Computed values

When unstrained CdTe (F-43m) is measured, the volume is 34.01 Å³/atom (diffraction). PBE+D3(BJ) gives zinc-blende CdTe (space group F-43m) (+2.4% biaxial strain in the (001) plane) a cell volume per atom of 35.3 Å³ per atom.
As measured, MnNi (P4/mmm) at ambient pressure has a volume of 11.89 Å³/atom (diffraction). MEAM (force field) gives L10 MnNi (space group P4/mmm) (at 9 GPa) a cell volume per atom of 11.1 Å³ per atom.
Experiment gives MgCl2 (P-3m1) a volume of 22.68 Å³/atom (diffraction). PBE+rVV10L predicts that β-MgCl2 (space group P-3m1) has a cell volume per atom of 23.0 Å³ per atom.
In the lab, unstrained AgCrSe2 (hexagonal delafossite-type, polar R3m) shows a saturation moment per atom of 0.7 μB (single crystal, in a saturating field, pulsed-field magnetization). PBE0 gives AgCrSe2 (space group R3m) (+0.5% biaxial strain in the (0001) plane) a magnetic moment of 0.75 μB/atom.
DFT-LDA gives Ge3 S1 Se3 Sn1 (space group No. 6) (+3.6% uniaxial strain along [010]) an E(ε) − E(0) of 5.506 meV atom⁻¹ and a tension-positive uniaxial stress of 2.296 GPa.
DFT-LDA predicts that Ga1 In1 Se2 (space group No. 160) (remark: without LO-TO splitting) has a highest optical phonon frequency at Γ of 272 cm-1.
DFT (PBE) predicts that Ba3SrNb2O9 (space group P-3m1) (+1.5% biaxial strain in the (0001) plane) has an effective mass of electrons of 0.87 m_0.
SevenNet-0 (machine-learned potential) predicts that Al2 Ni1 (space group No. 225) (on the lattice of AuAl2) has a longitudinal acoustic velocity (polycrystalline average) of 4.768 km/s, an aggregate shear-wave velocity VS of 2.748 km/s and a θD from the mean sound velocity of 342.9 K.
r2SCAN meta-GGA gives C2 Nb1 Si1 (space group No. 156) (+1.2% uniaxial strain along [0001]) a cell volume per atom of 12.3 Å³ per atom.
As measured, unstrained SiO2 (hexagonal, P3121) has a band gap of 8.9 eV (direct). r2SCAN meta-GGA predicts that ideal beta-cristobalite silicon dioxide (+1% biaxial strain in the (110) plane) has a computed band gap of 5.89 eV.
DFT (PBEsol) gives cubic sodium antimonide a B0 of 23 GPa.
DFT-LDA predicts that Ge3Si5 (space group Amm2) (+4.5% biaxial strain in the (001) plane) has an E(ε) − E(0) of 38.49 meV atom⁻¹ and an average in-plane normal stress (+ tensile, − compressive) of 6.316 GPa.
Measurements on ZnTe (F-43m) at ambient pressure find a volume of 28.22 Å³/atom (diffraction). DFT (PBE) gives ZnTe (space group F-43m) (at 4 GPa) a cell volume per atom of 27.3 Å³ per atom.
GFN1-xTB (tight binding) predicts that In7PAs6 (space group R3) has a cell volume per atom of 27.9 Å³ per atom.
DFT (PBE) gives Ge1 Pd2 Si1 (space group No. 123) (at 8 GPa) (remark: doubtful) a mean magnitude of the group velocity on the Fermi surface of 7.282 10⁵ m/s.
DFT (PBEsol) gives BaCaHf2O6 (space group Pm) (+1.5% uniaxial strain along [010]) an E(ε) − E(0) of 2.109 meV atom⁻¹ and a tension-positive uniaxial stress of 3.230 GPa.
PBE+D3(BJ) predicts that MoReS3Se (space group P3m1) has a heat of formation of -0.64 eV/atom.
DFT (PBE) gives C5 Mo2 Nb1 Ta2 (space group No. 139) a heat of formation of -0.34 eV/atom.
GFN1-xTB (tight binding) predicts that W2Mo2S3Se5 (space group Cm) (-1% biaxial strain in the (100) plane) has a hole effective mass mh* harmonically averaged over directions of 1.374 m_0.
MACE-MPA-0+D3(BJ) (machine-learned potential) gives Cl4 Mg1 Zn1 (space group No. 12) (-1.6% biaxial strain in the (100) plane) an E(ε) − E(0) of 3.470 meV atom⁻¹ and an average in-plane normal stress (+ tensile, − compressive) of -1.649 GPa.
B3LYP gives Ge2 Hf1 N4 (space group No. 9) (+1% biaxial strain in the (100) plane) a computed direct band gap of 3.112 eV.
DFT (PBEsol) predicts that Au1 N3 Si2 (space group No. 36) (-1.2% biaxial strain in the (100) plane) has an E(ε) − E(0) of 3.600 meV atom⁻¹ and an average in-plane normal stress (+ tensile, − compressive) of -3.869 GPa.
PBE+D3(BJ) gives chromium(VI) oxide (space group No. 40) (-1.5% uniaxial strain along [001]) (remark: without LO-TO splitting) a highest optical phonon frequency at Γ of 1049 cm-1.
DFT (PBEsol) predicts that N5 Nb1 Ti2 Zr2 (space group No. 12) (-2% biaxial strain in the (001) plane) has a cell volume per atom of 10.3 Å³ per atom.